First-principles data

When Pd₂In₃ (P3̄m1) is calculated with r2SCAN+rVV10, the energy of formation is -0.56 eV per atom. When it is measured, the formation enthalpy is -285 kJ/mol (300 K, high-temperature direct drop calorimetry).

When TmAgSn (P6̄2m) is calculated with r2SCAN, the energy of formation is -0.59 eV per atom.